Formula	Space group	System	Method	Remark	Result	expt.
CoCu	Cmmm	-	PBEsol	-	volume 11 Å³/atom	-
breithauptite (NiSb)	P63/mmc	+1% biaxial strain in the (0001) plane	PET-MAD-S 1.6 (machine-learned potential)	-	lowest optical phonon at the zone centre (negative if imaginary) 122.3 cm⁻¹	-
Pb3ZrTi2O9	Pm	-0.8% biaxial strain in the (010) plane	PBE+U	doubtful	hole mass (harmonic mean over directions) 0.577 m_e	-
AgPt7	Fm-3m	-	PBE	doubtful: it includes the strain energy of another functional's geometry	formation energy 0.0 eV/atom	-
GeSSe	-	two-dimensional (2D) nanosheet	HSE06	-	computed band gap 0.6 eV	-
gallium sesquisulfide	R3̄c	lattice fixed to that of In₂S₃	PBEsol	-	mean distance to the nearest neighbour 2.607 Å; mean distance from the Ga site to its 6 nearest neighbours 2.613 Å	-
As₂In₅Sb₃	R3m	-	PET-OMat-S (machine-learned potential)	-	lowest optical phonon at the zone centre (negative if imaginary) 21.28 cm⁻¹	-
AlGaN2	Amm2	-	PET-OMAD-S (machine-learned potential)	doubtful: it includes the strain energy of another functional's geometry	formation energy -0.6 eV/atom	-
Ge₂HfO₈Zr	I4̄	under uniaxial strain of -1% in the [110] direction	PBE	-	energy relative to the unstrained cell 0.934 meV/atom; uniaxial stress, positive in tension -2.644 GPa	-
germanium diselenide	Pa3̄	-	r2SCAN	doubtful	density of states within about 0.4 eV of the Fermi level 0.163 states/eV per atom	-
GaSbSeTe₂	-	two-dimensional (2D) nanosheet	PBE	doubtful	electron affinity 4.4 eV	-
S₃Sb₄Se₃	P2/m	-	HSE06@PBE	-	computed smallest direct gap 0.497 eV	S3Sb4Se3 (alloy, Pnma): band gap = 1.33 eV (nanostructure, optical absorption)